Computed values

formula	space group	system	measured	functional	remark	mean atomic volume [Å^3/atom]
aluminium (Al)	R$\bar{3}$m	-	Al (Fm-3m): volume = 16.60 Å³/atom (diffraction)	DFT-PBEsol	-	23
In$_{3}$P$_{2}$As	P3m1	-	-	PBEsol+D3(BJ)-ATM	-	26
Al$_{3}$GaSc$_{4}$N$_{8}$	Pm	-	-	PET-OMAD-S (machine-learned potential)	-	10
GaSc$_{2}$P$_{3}$	P$\bar{6}$m2	-	-	DFT (r2SCAN)	-	19
graphite (carbon)	P6$_{3}$/mmc	-1.6% equibiaxial strain in (0001)	unstrained C (P63/mmc): volume = 8.82 Å³/atom (diffraction)	GFN1-xTB (tight binding)	-	8
monoclinic disodium carbonate	-	+3% equibiaxial strain in (010)	unstrained Na2CO3 (C2/m): volume = 11.56 Å³/atom (295 K, diffraction)	PET-OMAD-S+D3(BJ) (machine-learned potential)	-	12
gallium mononitride (GaN)	-	+0.5% [11$\bar{2}$0] uniaxial strain	unstrained GaN (P63mc): volume = 11.52 Å³/atom (diffraction)	DFT-PBE	-	12
AlMgNi$_{6}$C$_{2}$	P4/mmm	-	-	PET-MAD-S 1.6 (machine-learned potential)	-	11
NbInBa$_{4}$O$_{8}$	C2/m	-	-	MACE-MPA-0 (machine-learned potential)	-	17
Ba2ZrSnO6	P4/mmm	-	-	DFT-PBEsol	-	14
PdCo	R$\bar{3}$m	+1.5% [0001] uniaxial strain	-	MEAM (force field)	-	13
c-Zr3N4	I-43d	-	volume = 10.94 Å³/atom (diffraction)	DFT (LDA)	-	10
TaTiSi2	Pmc21	-	-	PET-OMat-S (machine-learned potential)	-	15
monocalcium ferrite (CaFe$_{2}$O$_{4}$)	Cmcm	-2% [001] uniaxial strain	-	rigid-ion Morse (force field)	doubtful: it relaxed to a cell whose proportions differ from the given one's by over 8%	10
GeSn$_{4}$SeTe$_{4}$	I4mm	-	-	PET-MAD-S 1.6 (machine-learned potential)	-	31
CuRh	Cmmm	at 6 gigapascals	-	DFT (r2SCAN)	-	13
TaVN2	P-6	-	-	DFT-PBEsol	-	10
ordered In$_{0.5}$Ga$_{0.5}$Se	P$\bar{6}$m2	-	-	PBE+D3	-	27
beta-mercury(II) sulfide	-	-	volume = 25.05 Å³/atom (diffraction)	DFT (r2SCAN)	-	26
NbZrSr$_{2}$O$_{6}$	P4/mmm	at 8 gigapascals	-	PET-OMat-S (machine-learned potential)	-	13
Al5CuMoW	P4/mmm	-	-	EAM (force field)	-	16
Li$_{8}$GeO$_{6}$	P6$_{3}$cm	-	volume = 9.37 Å³/atom (diffraction)	rigid-ion Morse (force field)	-	10
FeNiO2	C2/m	-1% biaxial strain in the (100) plane	-	revPBE	-	10
Tl2ZnZrS4	C2/m	+1% biaxial strain in the (001) plane	-	PET-MAD-S 1.6 (machine-learned potential)	-	24